First-principles data

rVV10 gives C4O6 in P21/c a theoretical smallest direct gap of 3.325 eV.
PBEsol+D3(BJ) predicts that Tl2Ga2S2TeSe in Pm has a theoretical smallest direct gap of 0.783 eV.
DD-PBE0 gives AlB4N5 in R3m a theoretical smallest direct gap of 5.909 eV.
PBE0-1/3 predicts that C-type Lu2Si2O7 (at 4 gigapascals) has a theoretical smallest direct gap of 8.202 eV. In the lab, Lu2Si2O7 (C2/m) at ambient pressure shows an optical gap of 7.15 eV (10 K, exciton peak in synchrotron VUV luminescence excitation).
DSH predicts that Cs5AgI4 in I4/mmm has a theoretical smallest direct gap of 2.925 eV.
rMGGAC gives Mg2HgZnSe4 in P3m1 (lattice fixed to that of Mg2HgZnS4) a theoretical smallest direct gap of 2.201 eV.
GW (G₀W₀@r²SCAN) predicts that TiAuGa in F-43m (lattice fixed to that of HfAuGa) has a theoretical smallest direct gap of 1.398 eV.
GW (G₀W₀@HSE06) predicts that La2ZnNiO6 in R-3 (lattice fixed to that of La2ZnPtO6) has a theoretical smallest direct gap of 3.156 eV.
DFT (LDA) predicts that ordered Sc0.5Ga0.5N in P4mm (lattice fixed to that of ScAlN2) has a theoretical smallest direct gap of 0.216 eV.
hybrid DFT (HSE06) predicts that BaSrZnB2O6 in Cm has a theoretical smallest direct gap of 5.527 eV.
hybrid DFT (HSE06) predicts that ScNaSe2 in R3m has a theoretical smallest direct gap of 2.941 eV.
TM predicts that Mg2AsH in R-3m has a theoretical smallest direct gap of 2.470 eV.
r²SCAN+SOC predicts that Ga2S2Te in Cc (+3% strain along [100], no Poisson relaxation) has a theoretical smallest direct gap of 2.083 eV.
HSEsol predicts that Ba2CaS3 in Immm (lattice fixed to that of Ba2SrS3) has a theoretical smallest direct gap of 3.234 eV.
evGW@r²SCAN gives Rb2CuAuC4 in Pmmm a theoretical smallest direct gap of 3.858 eV.
DFT (PBEsol) predicts that MgZn4Se2Te3 in I-4m2 (-2.4% uniaxial strain along [001]) has a theoretical smallest direct gap of 1.194 eV.